How well do first-principles methods describe C12H16NiO2S8 (P-1)?

### Volume
| source | value | notes |
|---|---|---|
| lab | 12.35 Å³/atom | 150 K, diffraction |
| PET-MAD-S 1.6+D3(BJ) (machine-learned potential) | 12.05 Å³/atom | calculated |
| rVV10 | 12.05 Å³/atom | calculated |
| HSE06+D3(BJ) | 11.95 Å³/atom | calculated |
| r2SCAN+D3(BJ) | 12.04 Å³/atom | calculated |
| DFT (LDA) | 11.04 Å³/atom | calculated |
| r2SCAN+rVV10 | 11.95 Å³/atom | calculated |